Computed values

PW91 gives omega-Ti (at 6 gigapascals) a calculated energy gap of 0.00 eV. In the lab, Ti (P63/mmc) at ambient pressure shows a band gap of 0 eV (a metal, no gap).

GFN1-xTB (tight binding) predicts that CuCl2 (space group P4/mmm) has a DOS near EF (about ±0.2 eV) of 0.482 states/eV per atom, a Fermi-surface average of vF of 3.669 10⁵ m/s, an elastic constant C11 of 160.2 GPa, an elastic constant C12 of 55.50 GPa, an elastic constant C13 of 2.96 GPa and an elastic constant C33 of 23.10 GPa.

SevenNet-l3i5 (machine-learned potential) predicts that HfVO₄ (space group I4₁md) has a softest optical mode frequency at q = 0 (negative if unstable) of 97.61 cm⁻¹.

EAM (force field) predicts that TiAl₂ (space group Fm3̄m) (with the lattice vectors of PtAl₂) (remark: without LO-TO splitting) has a top zone-centre optical mode of 330 cm⁻¹.

GGA-PBE gives La₃AgGeS₇ (space group P6₃) (ε_biax = -2% in the (0001) plane) a calculated Eg (direct) of 1.890 eV. In the lab, unstrained La3AgGeS7 (hexagonal, P63) shows a band gap of 2.5 eV.

PBE+D3(BJ) predicts that Bi₂Sr₂MgCu₂O₈ (space group I4/mmm) (at 6 gigapascals) (remark: doubtful) has a DOS near EF (about ±0.4 eV) of 0.161 states/eV per atom.

GGA-PBEsol predicts that Sr₄GeBr₄ (space group P4̄3m) (with the lattice vectors of Ca₄GeBr₄) has a calculated energy gap of 0.22 eV.

GGA-PBEsol predicts that TaWCo₆ (space group P6̄m2) (ε_biax = +1.5% in the (112̄0) plane) has a (112̄0) out-of-plane strain of -1.027 %.

HSE06@PBE gives LiInO2 (space group I41/amd) (+3.6% biaxial strain in the (100) plane, other dimensions held) a calculated Eg (direct) of 3.663 eV.

HSE06@PBE gives wurtzite BAs (ε_biax = +1.2% in the (0001) plane) a calculated energy gap of 1.72 eV. Experimentally, unstrained BAs (zincblende, F-43m) has a band gap of 1.83 eV (single crystal, UV-Vis transmission).

rev-vdW-DF2 predicts that Nb4SeTe7 (space group Pm) has a density ρ of 7.085 g/cm^3, a nearest-neighbor distance averaged over all atoms of 2.743 Å, a unit-cell parameter a of 6.305 Å, a lattice constant b of 3.630 Å, a lattice parameter c of 13.76 Å and a conventional-cell β of 90.97 deg.

GGA-PBEsol gives Cu a DOS near EF (about ±0.2 eV) of 0.296 states/eV per atom, a Fermi-surface average of vF of 10.98 10⁵ m/s, a VRH shear modulus G of 58.61 GPa, an isotropic Young's modulus in the Voigt–Reuss–Hill (VRH) scheme of 157.3 GPa, an elastic constant C11 of 205.3 GPa and an elastic constant C12 of 145.6 GPa. Measurements on it find a shear modulus of 47 GPa (298 K), a Young's modulus of 123 GPa (fcc), a C11 of 166.1 GPa (single crystal) and a C12 of 119.9 GPa (single crystal, 298 K).

GGA-PBE gives Ru3Co5Si8 (space group Cm) a cell volume per atom of 12.5 Å3/atom.

SevenNet-0 (machine-learned potential) predicts that Si₃GeSn₂ (space group Imm2) (remark: doubtful: it relaxed to a cell whose proportions differ from the given one's by over 8%) has a ΔEf of 0.08 eV atom⁻¹.

GFN1-xTB (tight binding) gives wurtzite GaN (space group P63mc) (at 3 GPa) a cell volume per atom of 12.6 Å3/atom. Experiment gives GaN (P63mc) at ambient pressure a volume of 11.52 Å³/atom (diffraction).

PBE+U predicts that CoFe₂O₄ (space group Fd3̄m) (ε_biax = -1% in the (001) plane) has a net spin moment of 1.86 μB/atom. In experiments on unstrained CoFe2O4 (spinel, Fd-3m), the saturation moment per atom is 0.529 μB (0 K).

SevenNet-0 (machine-learned potential) predicts that InGaAlP3 (space group Cm) has a bulk elastic modulus of 73 GPa.

GGA-PBE predicts that K2SbNbO6 (space group P4/mmm) has a ΔEf of -2.03 eV atom⁻¹.

LDA gives Rb₄STe (space group R3̄m) a calculated Eg (direct) of 1.880 eV.

r²SCAN predicts that D022 VPd₃ (remark: doubtful) has a cell volume per atom of 14.5 Å3/atom. When it is measured, the volume is 14.34 Å³/atom (diffraction).

GFN1-xTB (tight binding) gives In3P2As (space group P63mc) a bulk elastic modulus of 63 GPa.

MACE-MPA-0 (machine-learned potential) predicts that Sn₂GeSiO₈ (space group Pmmm) (+2% biaxial (100) strain at constant perpendicular cell length) has an energy difference ΔE with respect to the unstrained lattice of 10.24 meV/atom and a mean biaxial stress (tension positive) of 7.123 GPa.

GGA-PBEsol gives O3-NaCoO₂ (+2% axial strain in the [11̄00] direction) (remark: doubtful) a harmonic mean of the directional hole effective masses of 4.470 m_e.

GGA-PBEsol gives Al3Si6N11 (space group P4bm) a density ρ of 3.083 g/cm^3, a nearest-neighbor distance averaged over all atoms of 1.756 Å, a unit-cell parameter a of 9.549 Å, a lattice parameter c of 4.766 Å and an average distance from the Al site to its first coordination shell of 2.225 Å.